- In3Mg (Pm-3m): PET-OMAD-S (machine-learned potential) V/N 24 A^3/atom
- ordered Hf0.5Ti0.5S1.75Se0.25 (Cm): PET-MAD-S 1.6 (machine-learned potential) E_f -1.6 eV atom⁻¹
- tantalum nitride (P63/mmc), biaxial ε_∥ = -4.5%, (0001) plane: optB88-vdW theoretical bandgap energy 0.0 eV [experiment: unstrained TaN (ε, hexagonal, P-62m): band gap 0 eV (a metal, no gap)]
- BiLi2NbO6 (R-3): GGA-PBEsol unit-cell edge length a 5.210 angstrom, c lattice constant 14.31 angstrom, mass density 6.095 g/cm³, nearest-neighbor distance averaged over all atoms 1.972 angstrom
- Sr2GaTaO6 (Fm-3m), +2% biaxial strain in the (110) plane: GGA-PBE strain energy 9.693 meV/atom, mean in-plane stress σ_∥ (positive = tensile) 5.916 GPa
- cubic MoO6Sr2Zn: PET-MAD-S 1.6 (machine-learned potential) (remark: without LO-TO splitting) highest-frequency Γ mode without LO–TO splitting 833 cm^-1
- Mn2CoSn (F-43m): GGA-PBE mass density 8.293 g/cm³, nearest-neighbor distance averaged over all atoms 2.654 angstrom, unit-cell edge length a 6.129 angstrom, mean bond length between the Sn site and its 8 nearest neighbours 2.654 angstrom [experiment: a = 6.059 Å (polycrystal, powder XRD)]
- CuPt-ordered GaP0.5As0.5, biaxial ε_∥ = +2.25%, (0001) plane: RPBE theoretical bandgap energy 0.3 eV [experiment: unstrained GaP0.5As0.5 (alloy, F-43m): band gap 2.0 eV (300 K)]
- Ba2TaZrO6 (P4/mmm), at 7.5 GPa: GGA-PBEsol V/N 14 A^3/atom
- Cu2InAlO4 (P-3m1): HSE theoretical bandgap energy 2.0 eV
- tungsten(VI) oxide (Pm-3m), biaxial ε_∥ = +1.6%, (110) plane: WC lowest optical-branch frequency at the BZ center (negative for an imaginary mode) -328.2 cm^-1
- ordered GaTe0.5Se0.25S0.25 (P3m1): DFT-LDA (remark: doubtful: the gap is so narrow that the bands may be inverted) electron effective mass m* 0.12 mₑ
- ordered CaSe0.25Te0.75 (P-4m2): WC theoretical smallest valence-to-conduction band gap at the same k-point 2.409 eV
- Ge2PbSi (P3m1), using the SnSiGe2 cell parameters: DFT-LDA average DOS within approximately ±0.2 eV of the Fermi level 0.133 states/eV per atom
- rock-salt ZrC (Fm-3m): DFT-LDA average DOS within approximately ±0.2 eV of the Fermi level 0.157 states/eV per atom, avg. Fermi velocity v_F 5.534 10⁵ m/s
- ordered Rb0.5Na1.5O (P-3m1), using the RbAg3O2 cell parameters: r²SCAN+D3(BJ) electron effective mass m* 0.30 mₑ
- GaSbTi6 (P-6m2), at a pressure of 5 GPa: GGA-PBE theoretical bandgap energy 0.0 eV
- KLaTe2 (R-3m): GGA-PBE unit-cell edge length a 4.722 angstrom, c lattice constant 24.67 angstrom, mass density 4.531 g/cm³, nearest-neighbor distance averaged over all atoms 3.337 angstrom, minimum distance from K to its nearest neighbors 3.591 angstrom, maximum distance from K to its first-shell neighbors 3.591 angstrom [experiment: a = 4.66, c = 24.41 Å]
- CeCu9Mg2 (P63/mmc), biaxial ε_∥ = -1%, (11-20) plane: DFT-LDA relative change in the (11-20) interplanar spacing 0.911 %
- CNNbTa (Pmm2), +2.4% biaxial strain in (010), no Poisson relaxation: GGA-PBEsol (remark: without LO-TO splitting) highest-frequency Γ mode without LO–TO splitting 592 cm^-1
- SrCaTi2O6 (P4/mmm): DFT-LDA unit-cell edge length a 3.837 angstrom, c lattice constant 7.669 angstrom, mass density 4.699 g/cm³, nearest-neighbor distance averaged over all atoms 2.069 angstrom
- cubic HfO2 (Fm-3m): GGA-PBE electron effective mass m* 0.85 mₑ
- Na2In2S3 (C2/m), +1.6% biaxial strain in the (010) plane, other dimensions held: GGA-PBE strain energy 2.272 meV/atom, mean in-plane stress σ_∥ (positive = tensile) 0.996 GPa
- Bi2ClLaO4 (P4/mmm), using the YBi2O4Cl cell parameters: PBE+U electron effective mass m* 0.27 mₑ